Simulation summary

- GdCoPb5 (P4/mmm): PBEsol net moment 1.10 μB per atom
- MnNa3O4 (I-42m, #121): TM calculated band gap 1.44 eV
- Ag4AuSc5 (P4/mmm, #123): PBEsol lowest optical phonon at the zone centre (negative if imaginary) 46.22 cm⁻¹
- C7H5Br2NO2 (P-1, #2): r²SCAN+D3(BJ) volume 12.0 Å³ per atom [experiment: volume 12.35 Å³/atom (293 K, diffraction)]
- CoPtMn2 (I-4m2): HSE12 largest spin moment on one atom 4.285 μB
- Al6RuRh5 (Cmmm, #65): r2SCAN density 8.168 g/cm³, mean distance to the nearest neighbour 2.565 Å, lattice constant a 4.207 Å, lattice constant b 12.62 Å, lattice constant c 5.953 Å, mean distance from the Ru site to its 14 nearest neighbours 2.742 Å
- VHf2TiO8 (C222, #21), at the lattice parameters of TiHf2NbO8: HSE06 (remark: doubtful) calculated band gap 1.85 eV
- Bi2MgO6 (P-421m, #113): MACE-MPA-0 (machine-learned potential) volume 13.8 Å³ per atom
- Zn8PbHgSe6Te4 (C2, #5): HSE06 volume 27.4 Å³ per atom
- MnSrF6 (P312, #149), at the lattice parameters of CaMnF6: vdW-DF-cx net moment 0.38 μB per atom
- GaAlHf6P (P-6, #174): HSEsol density of states within about 0.2 eV of the Fermi level 0.402 states/eV per atom
- Ni3Pt2Co2 (Cm, #8): EAM (force field) volume 11.8 Å³ per atom
- Cs2GeI4 (I4/mmm): WC calculated band gap 0.92 eV
- CdLi2Co6Si3 (Cmmm, #65): r2SCAN lowest optical phonon at the zone centre (negative if imaginary) 127.6 cm⁻¹
- CrTi3C2N2 (P-6m2), on the lattice of CrMo3C2N2: HSE06 calculated band gap 0.00 eV
- Cu2NiTi (P21/m, #11): r2SCAN lattice constant a 5.101 Å, lattice constant b 3.769 Å, lattice constant c 5.546 Å, density 7.842 g/cm³, mean distance to the nearest neighbour 2.461 Å, β of the conventional cell 111.9 °
- PdBaO3 (P63/mmc, #194): SevenNet-0 (machine-learned potential) volume 15.4 Å³ per atom
- RhAuO2 (P63/mmc, #194): r2SCAN bulk modulus 189 GPa
- D0a Ni3Mo, +2.4% (010) biaxial strain: LDA volume 11.5 Å³ per atom [experiment: unstrained Ni3Mo (Pmmn): volume 11.90 Å³/atom (diffraction)]
- Rh2Pd3 (R-3m), at 4 GPa: rSCAN density of states within about 0.2 eV of the Fermi level 1.661 states/eV per atom
- BiN2F5 (Immm), -1.5% biaxial strain in the (100) plane: rev-vdW-DF2 calculated smallest direct gap 2.168 eV
- PtCoFe2 (I4/mmm, #139): EAM (force field) elastic constant C44 86.24 GPa, Poisson's ratio (Hill average) 0.387, longitudinal speed of sound in a polycrystal 4.274 km/s, transverse speed of sound in a polycrystal 1.835 km/s, elastic Debye temperature 270.4 K
- Bi5InSr2 (I4/mmm, #139), starting from the I4/mmm structure: BLYP density of states within about 0.2 eV of the Fermi level 0.613 states/eV per atom
- OsNa2Cl6 (R-3, #148), -1.5% (0001) biaxial strain: LDA net moment 0.22 μB per atom